First-principles data

Bi2Se3O10 (C2/c, no. 15), under biaxial strain of -3.6% in the (001) plane, other dimensions fixed | DFT (PBE) | mean distance to the nearest neighbour 1.790 Å | shortest distance from Bi to its first shell of neighbours 2.270 Å | longest distance from Bi to its first shell of neighbours 2.287 Å
KMgLaMoO6 (F-43m, no. 216) | PET-OMAD-S+D3(BJ) (machine-learned potential) | volume 12.1 Å³/atom
HfZrN2 (P-6m2), -0.8% biaxial strain in the (0001) plane | TPSS (remark: doubtful) | mean Fermi velocity 4.980 10⁵ m/s
cadmium indium selenide CdIn2Se4 (I-42m, no. 121), +2.4% isotropic strain within the (001) plane | DFT (PBEsol) | lattice constant a 5.910 Å | lattice constant c 11.44 Å | density 5.466 g/cm³ | mean distance to the nearest neighbour 2.626 Å | shortest distance from In to its first shell of neighbours 2.622 Å | longest distance from In to its first shell of neighbours 2.622 Å; vs observed: unstrained CdIn2Se4 (P-42m): density 5.54 g/cm³ (direct experimental density, not x-ray)
ThGd intermetallic (Pm-3m, no. 221) | DFT (PBEsol) (remark: not the ground state) | density 10.66 g/cm³ | mean distance to the nearest neighbour 3.403 Å | lattice constant a 3.929 Å | mean distance from the Gd site to its 8 nearest neighbours 3.403 Å
P2S5 (Fdd2, no. 43) | HSE06 hybrid DFT | calculated smallest direct gap 2.585 eV
Y2GeSiO7 (Cm, no. 8), [001] axis strained uniaxially by +0.75% | MACE-MPA-0 (machine-learned potential) | volume 14.0 Å³/atom
scandium indium gallium oxide ScInGa2O6 (P-3m1, no. 164) | MACE-MPA-0+D3(BJ) (machine-learned potential) | shear modulus (Hill average) 75.86 GPa | Young's modulus (Hill average) 198.6 GPa | elastic constant C11 262.4 GPa | elastic constant C12 139.9 GPa | elastic constant C13 124.3 GPa | elastic constant C33 256.7 GPa
CuIr2P2I2 (F-43m) | DFT (PBEsol) (remark: doubtful) | density of states within about 0.4 eV of the Fermi level 0.501 states/eV per atom
HfSSe, 2D slab | DFT-LDA | lattice constant a 3.620 Å | mean distance to the nearest neighbour 2.551 Å | height between the outermost atoms 2.996 Å
scandium lutetium oxide ScLuO3 (R3, no. 146) | DFT (PBEsol) | hole mass (harmonic mean over directions) 1.361 m_e
lead hafnium zirconium oxide Pb2HfZrO6 (R3m, no. 160), +2.4% isotropic strain within the (11-20) plane | vdW-DF-cx | mean electron effective mass 0.39 m_e
mercury zinc telluride HgZnTe2 (R3m, no. 160) | DFT (PBEsol) | bulk modulus 45 GPa
Hf2S3Se, 2D slab | r2SCAN meta-GGA | mean electron effective mass 0.43 m_e
SiGeO4 (Cmmm, no. 65) | DFT (PBE) | elastic Debye temperature 880.7 K
TiSiC2 (R3m, no. 160), +1.6% strain along [11-20], no Poisson relaxation | DFT (PBE) (remark: doubtful: the k-points may have missed a band edge, or a crossing of bands) | calculated band gap 1.26 eV
Ti3Mn3Sn2 intermetallic (P-6m2, no. 187), [0001] axis strained uniaxially by +1% | DFT (PBE) (remark: doubtful) | calculated band gap 0.00 eV
AlBN2 (P3m1, no. 156), -3.6% isotropic strain within the (0001) plane | HSE06@PBE | calculated smallest direct gap 6.445 eV
rhombohedral Al4C3, +1.2% isotropic strain within the (11-20) plane | DFT (PBE) | lattice constant c 25.42 Å | density 2.879 g/cm³ | mean distance to the nearest neighbour 1.986 Å | shortest distance from Al to its first shell of neighbours 1.945 Å | longest distance from Al to its first shell of neighbours 2.212 Å | strain normal to the (11-20) plane -0.591 %; vs observed: unstrained Al4C3 (D71, R-3m): a = 3.339, c = 24.996 Å; unstrained Al4C3 (hexagonal, R-3m): density 2.99 g/cm³
B2 NiAl (Pm-3m, no. 221) | RPBE | elastic constant C44 113.4 GPa | Poisson's ratio (Hill average) 0.301 | longitudinal speed of sound in a polycrystal 6.400 km/s | transverse speed of sound in a polycrystal 3.412 km/s | elastic Debye temperature 490.4 K; vs observed: C44 116.8 GPa (single crystal), Poisson's ratio 0.318 (ultrasonic pulse-echo)
zirconium silicide ZrSi (Cmmm, no. 65), using the TiSi cell parameters | DFT-LDA | bulk modulus 289 GPa
orthorhombic CaTiO3 (Pnma), +1% uniaxial strain along [001] | r2SCAN0 | calculated band gap 4.91 eV; vs observed: unstrained CaTiO3 (perovskite, Pnma): band gap 3.56 eV
WTaSSe3 (P3m1, no. 156) | r2SCAN+D3(BJ) | density 8.493 g/cm³ | mean distance to the nearest neighbour 2.518 Å | lattice constant a 3.344 Å | lattice constant c 12.80 Å | mean distance from the Ta site to its 6 nearest neighbours 2.520 Å
tungsten vanadium sulfide W3VS8 (P-6m2, no. 187) | DFT-LDA | net magnetic moment 0.00 μB/atom